Computed values

We ran r²SCAN on orthorhombic LaB2O4F (space group Pbca) and found that its highest mode slope is 6.5 cm-1/GPa, its highest mode Gruneisen parameter is 0.34, its least Gruneisen parameter of modes from 50 cm-1 is -1.6 and its bulk modulus is 82 GPa. We ran r²SCAN on NiPt3Si4 (space group P21/m) and found that its highest mode slope is 3.1 cm-1/GPa, its highest mode Gruneisen parameter is 1.34, its least Gruneisen parameter of modes from 50 cm-1 is 1.25 and its bulk modulus is 188 GPa. When AsPO4 (space group Pnma) is calculated with r²SCAN+rVV10, the highest mode slope is 0.5 cm-1/GPa, the highest mode Gruneisen parameter is 0.01, the least Gruneisen parameter of modes from 50 cm-1 is -0.2 and the bulk modulus is 33 GPa. We ran r²SCAN on tetragonal Rb2HgF4 (space group I4/mmm) and found that its highest mode slope is 26.3 cm-1/GPa, its highest mode Gruneisen parameter is 2.62, its least Gruneisen parameter of modes from 50 cm-1 is -1.0 and its bulk modulus is 38 GPa. When NiTe2 (space group Pa-3) is calculated with r²SCAN, the highest mode slope is 6.2 cm-1/GPa, the highest mode Gruneisen parameter is 1.75, the least Gruneisen parameter of modes from 50 cm-1 is -1.9 and the bulk modulus is 50 GPa. In the lab, NiTe2 (P-3m1) shows a bulk modulus of 53.3 GPa (synchrotron powder XRD at room temperature). When CeCo4B4-type DyRh4B4 is calculated with r²SCAN, the highest mode slope is 6.1 cm-1/GPa, the highest mode Gruneisen parameter is 1.97, the least Gruneisen parameter of modes from 50 cm-1 is -0.1 and the bulk modulus is 245 GPa. When monoclinic ThTa2O7 (space group C2/m) is calculated with r²SCAN, the highest mode slope is 5.3 cm-1/GPa, the highest mode Gruneisen parameter is 1.18, the least Gruneisen parameter of modes from 50 cm-1 is -0.97 and the bulk modulus is 182 GPa. We ran r²SCAN on hexagonal Zr6NiGa2 (space group P-62m) and found that its highest mode slope is 3.5 cm-1/GPa, its highest mode Gruneisen parameter is 1.80, its least Gruneisen parameter of modes from 50 cm-1 is 0.1 and its bulk modulus is 113 GPa.